DFT results

baddeleyite-type TiO2 in P21/c, +3% biaxial strain in the (001) plane
functional: PET-MAD-S 1.6 (machine-learned potential)
remark: doubtful
cell volume per atom: 11 Å3/atom
experiment: unstrained TiO2 (P21/c): volume 8.68 Å³/atom (diffraction)

TiNb3C2P2 in P3m1
functional: MACE-MPA-0 (machine-learned potential)
cell volume per atom: 13 Å3/atom